Calculated properties

Crystal	Symmetry	System	Method	Remark	Result	lab value
Al5InP6	Cm	(010) surface, 11.7 Å film	HSE06 hybrid DFT	-	calculated band gap 1.91 eV	-
(100)-oriented GaAlS3 surface	C2/m, No. 12	15.1 Å slab	PBEsol+D3	-	ionization energy 6.27 eV	-
Ge8S2Se3Te3	Pm	neutral Ge vacancy (site 5 of 8), 32-atom cell	DFT-LDA	-	calculated gap between filled and empty levels 0.000 eV	-
Na2Li2AgCl3Br2	Imm2	-	DFT (PBEsol)	doubtful: the cell and its end members may not have kept one structure	energy of mixing from Na4AgCl3Br2 and Li4AgCl3Br2 in the Immm structure 14.30 meV/atom	-
W2GeSi3	Amm2	(010) surface, 6.9 Å film	rSCAN	doubtful	density of states within about 0.2 eV of the Fermi level 0.586 states/eV per atom	-
alpha-MoO3	Pnma	sheet, 2 layers	DFT-LDA	-	electron affinity 7.47 eV	MoO3 (Pnma): electron affinity = 6.4 eV
(11-20)-oriented PdNi surface	R-3m, No. 166	8.0 Å slab	DFT (PBEsol)	-	work function 4.77 eV	-
cubic BAs	F-43m	-	r2SCAN meta-GGA	-	volume 13.7 Å³/atom	volume = 13.63 Å³/atom (diffraction)
Sn4S5Se3	R3m	-	MACE-MPA-0 (machine-learned potential)	-	elastic constant C44 20.12 GPa; Poisson's ratio (Hill average) 0.233	-
α-TiCl3	R-3	sheet, 1 layer	PBE+D3(BJ)	-	formation energy -1.66 eV/atom	-
(010)-oriented CoNiAlAs surface	Pmc21, No. 26	11.4 Å slab	AM05	doubtful: it includes the strain energy of another functional's geometry	surface energy 2.45 J/m2	-
ZnInGaTe4	I-4	-	WC	doubtful	mean electron effective mass 0.09 m_e	-
Li2LuIn	Fm-3m, No. 225	neutral indium-on-lithium antisite, 32 atoms/cell	DFT (PBE)	-	density of states within about 0.4 eV of the Fermi level 0.276 states/eV per atom	-
Ti2NO	R-3m, No. 166	neutral nitrogen self-interstitial, 28 atoms/cell	DFT (PBEsol)	-	density of states within about 0.4 eV of the Fermi level 0.405 states/eV per atom	-
CdGa2O4 spinel	-	neutral cadmium-on-gallium antisite, 28 atoms/cell	DFT (PBE)	-	net spin moment of the cell 0.999 μB; largest spin moment on one atom 0.123 μB	-
(110)-oriented rock salt NaCl surface	-	9.9 Å slab	r2SCAN+D3(BJ)	-	ionization energy 6.52 eV	NaCl (Fm-3m): ionisation energy = 8.54 eV (photoelectric threshold)